Computed values

With DFT (r2SCAN), we obtain for antiperovskite Ti3InC in Pm-3m a density of states within about 0.2 eV of the Fermi level of 0.635 states/eV per atom.
With DFT (PBE), we obtain for fergusonite LaNbO4 in C2/c a theoretical smallest direct gap of 3.739 eV. In experiments on it, the band gap is 4.35 eV (monoclinic fergusonite, powder, UV-vis diffuse reflectance).